With vdW-DF-C09, we obtain for Fe₄PtNi₃ [C2/m] (under biaxial strain of +2% in the (001) plane) a net magnetic moment of 1.6 μB/atom.
With rev-vdW-DF2, we obtain for a 2D slab of MoSnS₂Se₂ a formation energy of -0.3 eV/atom.
Calculations on In₂GaNSb₂ [P3m1] with DFT-PBE yield a volume of 27 Å³/atom.
Calculations on WTi4C5 [R-3m] with r2SCAN+rVV10 yield a density of states within about 0.2 eV of the Fermi level of 0.213 states/eV per atom.
With DFT (LDA), we obtain for Ag₂CuSn [Pmm2] (under biaxial strain of +2% in the (001) plane) an energy relative to the unstrained cell of 6.359 meV/atom and a mean in-plane stress, positive in tension of 2.958 GPa.
With DFT-PBE, we obtain for HfV2O6 [C222] (-1% biaxial strain in the (100) plane) a net magnetic moment of 0.2 μB/atom.
With DFT-r2SCAN, we obtain for Mg₃Hf₂O₇ [Cmc2₁] (under biaxial strain of +4.5% in the (001) plane) an energy relative to the unstrained cell of 36.50 meV/atom and a mean in-plane stress, positive in tension of 9.876 GPa.
Calculations on ordered Al₀.₄Sc₀.₆N [Immm] with PET-OMAD-S (machine-learned potential) yield a bulk modulus of 218 GPa.
With DFT-PBEsol, we obtain for Ca₂PbSnO₆ [P4/mmm] a density of 6.008 g/cm³, a mean distance to the nearest neighbour of 2.203 Å, a lattice constant a of 5.811 Å, a lattice constant c of 4.109 Å and a mean distance from the Ca site to its 12 nearest neighbours of 2.906 Å.
Calculations on brookite TiO2 [Pbca] with DFT-r2SCAN yield a lattice constant a of 5.151 Å, a lattice constant b of 9.194 Å, a lattice constant c of 5.457 Å, a density of 4.105 g/cm³, a mean distance to the nearest neighbour of 1.889 Å and a shortest distance from O to its first shell of neighbours of 1.871 Å. In experiments on it, a = 9.19 Å (oP24, on the paper's own axes) and the density is 4.1 g/cm³ (brookite).
With DFT (LDA), we obtain for LaCu₂Ge₂ [I4/mmm] a density of states within about 0.2 eV of the Fermi level of 0.289 states/eV per atom.
Calculations on Ti3P-type Nb₃Si with CHGNet 0.3.0 (machine-learned potential) yield a volume of 17 Å³/atom. When it is measured, the volume is 16.95 Å³/atom (diffraction).
Calculations on YSc₂N₃ [P4/mmm] (under biaxial strain of +0.75% in the (100) plane) with DFT-PBEsol yield an energy relative to the unstrained cell of 1.604 meV/atom and a mean in-plane stress, positive in tension of 3.201 GPa.
Calculations on PbTi₂ZrS₆ [P4/mmm] with rev-vdW-DF2 (remark: doubtful) yield a density of states within about 0.2 eV of the Fermi level of 0.604 states/eV per atom.
With DFT-r2SCAN, we obtain for Ta₃Ti₂C₅ [C2/m] (+1.5% uniaxial deformation along [010]) a lattice constant a of 9.848 Å, a lattice constant b of 4.490 Å, a lattice constant c of 6.964 Å, a density of 10.65 g/cm³, a mean distance to the nearest neighbour of 2.181 Å and a shortest distance from Ta to its first shell of neighbours of 2.186 Å.
Calculations on HfN [P6₃/mmc] (-1.6% uniaxial deformation along [0001]) with PET-MAD-S 1.6 (machine-learned potential) yield a volume of 11 Å³/atom. Measurements on unstrained HfN (Fm-3m) find a volume of 11.53 Å³/atom (diffraction).